Calculations on Cu2CdSnTe3Se (space group Cm) with r2SCAN+rVV10 yield a phononic thermal conductivity κ_ph parallel to the crystallographic a axis at 300 K from the BTE at the r2SCAN level of 4.54 W/mK, a phonon thermal conductivity along b at 300 K from r²SCAN Boltzmann transport calculations of 4.42 W/mK, a lattice thermal conductivity along the c axis at 300 K (BTE, r2SCAN) of 3.96 W/mK, a cutoff MFP giving half of the total lattice thermal conductivity at 300 K by the BTE with the r2SCAN meta-GGA of 100.9 nm, a r2SCAN-BTE orientationally averaged lattice thermal conductivity at 300 K in the isotopically pure limit of 4.26 W/mK and a four-phonon scattering fraction for heat-carrying modes at 300 K from the Boltzmann transport equation with r2SCAN of 15.9 %. Calculations on AgCuHgSiS4 (space group I-4, No. 82) with r2SCAN yield a phononic thermal conductivity κ_ph parallel to the crystallographic a axis at 300 K from the BTE at the r2SCAN level of 0.91 W/mK, a phonon thermal conductivity along b at 300 K from r²SCAN Boltzmann transport calculations of 0.91 W/mK, a lattice thermal conductivity along the c axis at 300 K (BTE, r2SCAN) of 0.52 W/mK, a cutoff MFP giving half of the total lattice thermal conductivity at 300 K by the BTE with the r2SCAN meta-GGA of 17.2 nm, a r2SCAN-BTE orientationally averaged lattice thermal conductivity at 300 K in the isotopically pure limit of 0.78 W/mK and a four-phonon scattering fraction for heat-carrying modes at 300 K from the Boltzmann transport equation with r2SCAN of 29.5 %. Calculations on K2SiN2 (space group Ibam) with r2SCAN yield a phononic thermal conductivity κ_ph parallel to the crystallographic a axis at 300 K from the BTE at the r2SCAN level of 1.46 W/mK, a phonon thermal conductivity along b at 300 K from r²SCAN Boltzmann transport calculations of 1.21 W/mK, a lattice thermal conductivity along the c axis at 300 K (BTE, r2SCAN) of 18.28 W/mK, a cutoff MFP giving half of the total lattice thermal conductivity at 300 K by the BTE with the r2SCAN meta-GGA of 12.1 nm, a r2SCAN-BTE orientationally averaged lattice thermal conductivity at 300 K in the isotopically pure limit of 7.32 W/mK and a four-phonon scattering fraction for heat-carrying modes at 300 K from the Boltzmann transport equation with r2SCAN of 9.9 %. Calculations on Cu2HgGeTe2Se2 (space group C2) with r2SCAN+rVV10 (remark: without scattering by electrons) yield a phononic thermal conductivity κ_ph parallel to the crystallographic a axis at 300 K from the BTE at the r2SCAN level of 1.70 W/mK, a phonon thermal conductivity along b at 300 K from r²SCAN Boltzmann transport calculations of 1.82 W/mK, a lattice thermal conductivity along the c axis at 300 K (BTE, r2SCAN) of 1.85 W/mK, a r2SCAN-BTE orientationally averaged lattice thermal conductivity at 300 K in the isotopically pure limit of 1.74 W/mK and a maximum directional lattice thermal conductivity at 300 K from the Boltzmann transport equation with r2SCAN of 1.89 W/mK. With r2SCAN, we obtain for CaIn10O16 (space group R3m, No. 160) a phononic thermal conductivity κ_ph parallel to the crystallographic a axis at 300 K from the BTE at the r2SCAN level of 5.89 W/mK, a phonon thermal conductivity along b at 300 K from r²SCAN Boltzmann transport calculations of 5.89 W/mK, a lattice thermal conductivity along the c axis at 300 K (BTE, r2SCAN) of 5.34 W/mK, a cutoff MFP giving half of the total lattice thermal conductivity at 300 K by the BTE with the r2SCAN meta-GGA of 55.5 nm, a r2SCAN-BTE orientationally averaged lattice thermal conductivity at 300 K in the isotopically pure limit of 5.71 W/mK and a four-phonon scattering fraction for heat-carrying modes at 300 K from the Boltzmann transport equation with r2SCAN of 4.4 %. Experiment gives CdGeP2 (I-42d) a thermal conductivity of 11 W/(m K) (300 K) and a thermal conductivity of 11 W/(m K) (chalcopyrite, 300 K). Calculations on chalcopyrite CdGeP2 (space group I-42d) with r2SCAN yield a phononic thermal conductivity κ_ph parallel to the crystallographic a axis at 300 K from the BTE at the r2SCAN level of 13.97 W/mK, a phonon thermal conductivity along b at 300 K from r²SCAN Boltzmann transport calculations of 13.97 W/mK, a lattice thermal conductivity along the c axis at 300 K (BTE, r2SCAN) of 13.97 W/mK, a cutoff MFP giving half of the total lattice thermal conductivity at 300 K by the BTE with the r2SCAN meta-GGA of 339.4 nm, a r2SCAN-BTE orientationally averaged lattice thermal conductivity at 300 K in the isotopically pure limit of 14.46 W/mK and a four-phonon scattering fraction for heat-carrying modes at 300 K from the Boltzmann transport equation with r2SCAN of 12.0 %. With r2SCAN, we obtain for Cu2ZnSiSe3S (space group Cm, No. 8) a phononic thermal conductivity κ_ph parallel to the crystallographic a axis at 300 K from the BTE at the r2SCAN level of 5.29 W/mK, a phonon thermal conductivity along b at 300 K from r²SCAN Boltzmann transport calculations of 5.22 W/mK, a lattice thermal conductivity along the c axis at 300 K (BTE, r2SCAN) of 5.22 W/mK, a cutoff MFP giving half of the total lattice thermal conductivity at 300 K by the BTE with the r2SCAN meta-GGA of 163.9 nm, a r2SCAN-BTE orientationally averaged lattice thermal conductivity at 300 K in the isotopically pure limit of 5.33 W/mK and a four-phonon scattering fraction for heat-carrying modes at 300 K from the Boltzmann transport equation with r2SCAN of 11.3 %. With r2SCAN, we obtain for Ti2SnO6 (space group P-31m, No. 162) a phononic thermal conductivity κ_ph parallel to the crystallographic a axis at 300 K from the BTE at the r2SCAN level of 7.98 W/mK, a phonon thermal conductivity along b at 300 K from r²SCAN Boltzmann transport calculations of 7.98 W/mK, a lattice thermal conductivity along the c axis at 300 K (BTE, r2SCAN) of 7.73 W/mK, a cutoff MFP giving half of the total lattice thermal conductivity at 300 K by the BTE with the r2SCAN meta-GGA of 85.8 nm, a r2SCAN-BTE orientationally averaged lattice thermal conductivity at 300 K in the isotopically pure limit of 7.95 W/mK and a four-phonon scattering fraction for heat-carrying modes at 300 K from the Boltzmann transport equation with r2SCAN of 13.7 %.